## In3AlGaAs5 (indium aluminum gallium arsenide) in Cm, #8, (010) surface, 4.2-Å-thick slab
PBE results
remark: doubtful: it includes the strain energy of another functional's geometry
specific surface energy: 0.40 J/m2

## Cs5KZnSe4 (cesium potassium zinc selenide) in Cc, #9
PBE results
harmonic mean of the directional hole effective masses: 1.514 mₑ
mixing energy relative to K6ZnSe4 and Cs6ZnSe4 in the P63mc structure: 10.32 meV atom⁻¹

## PtNiCuAl3 intermetallic in P4mm, #99
r2SCAN results
DOS near EF (about ±0.4 eV): 0.287 states/eV per atom

## Al4P3Sb in P1, Ge substituting for P (site 2 of 3), 1 in 12
PBE+D3(BJ) results
remark: doubtful: it includes the strain energy of another functional's geometry
substitutional energy: 1.88 eV

## Pb2FeTaO6 (lead iron tantalum oxide) in Fm-3m, #225
r2SCAN results
remark: not the ground state
maximum local spin moment: 4.146 Bohr magnetons
lab value: Pb2FeTaO6 (alloy, R3m): ordered moment = 3.08 μB (for Fe, 10 K, neutron powder diffraction)

## GaAgSSe in Cc, #9, (010) surface, 12.3-Å-thick slab
PBEsol results
mean nearest-neighbour distance: 2.376 Å
film thickness t from the outermost nuclear positions: 11.40 Å
closest atom–atom distance: 2.287 Å

## B1 LuS, neutral interstitial B (B_{i}), 32-atom supercell
PBE results
maximum host-atom displacement Δr_max: 1.175 Å

## TaNbC2 in P-6m2, (11-20) surface, 7.6 Å film
PBE results
workfunction: 3.87 eV